First-principles data

- lanthanum scandate (LaScO3) [P-6m2]: B1WC calculated energy gap 2.84 eV [experimental value: LaScO3 (Pnma): band gap 6.0 eV (onset of optical conductivity)]